First-principles data

Au3Ag3Fr2S4 (P-1, #2) by PET-MAD-S 1.6 (machine-learned potential) (remark: doubtful: it relaxed to a cell whose proportions differ from the given one's by over 8%) -> bulk modulus B 11 GPa
HgCdTeSe (Cm, #8), cell parameters taken from MgHgTeSe by HSE -> computed VBM–CBM gap 0.66 eV
RbCs3Fr2H6 (Cm, #8) by GGA-PBEsol -> formation energy from the elements -0.17 eV/atom
Cr2SiMoC4 (P3m1) by r2SCAN+SOC -> magnetic moment 0.54 μ_B/atom
CsGeO6I (P312, #149) by SevenNet-0 (machine-learned potential) -> shear modulus (VRH average) 20.16 GPa, Hill-averaged Young's modulus 51.95 GPa, elastic constant C11 129.4 GPa, elastic constant C12 57.62 GPa, elastic constant C13 12.78 GPa, elastic constant C33 35.64 GPa
CaMg2I6 (C2/m, #12) by rVV10 -> mean atomic volume 36.7 Å^3/atom
Sn3Pb3Se2Te4 (C2/m, #12), (010) plane strained biaxially by -1.5% by GGA-PBEsol (remark: doubtful: differences from other cells or methods may come from unequal k-meshes, smearings or other settings; without LO-TO splitting) -> highest-frequency Γ mode without LO–TO splitting 126 cm^-1
Se2S (C2, #5), (010) plane strained biaxially by +2.4% by MACE-MPA-0+D3(BJ) (machine-learned potential) -> mean atomic volume 28.3 Å^3/atom
TlSe-type In0.5Ga0.5Te (I4/mcm, #140), +2% equibiaxial strain in (110), other strain components zero by GGA-PBEsol (remark: without LO-TO splitting) -> highest-frequency Γ mode without LO–TO splitting 213 cm^-1
Mo2SiP (Pmn21) by HSE -> electronic DOS in a window of about ±0.2 eV centered on the Fermi energy 0.452 states/eV per atom
monoclinic ZrO2 by r²SCAN -> computed smallest valence-to-conduction band gap at the same k-point 4.198 eV [lab value: smallest direct gap 5.3 eV (monoclinic, electron energy loss spectroscopy)]
In2Li2STe3 (C2, #5) by r²SCAN -> CBM effective mass 0.26 m_e